tetragonal BaFe2As2 [I4/mmm] / PBEsol / volume per atom: 18.8 Å^3/atom [experiment: volume 20.43 Å³/atom (293 K, diffraction)]
Sc$_{3}$AlN$_{4}$ [P$\bar{4}$3m] / PBE / electron effective mass: 0.46 m_0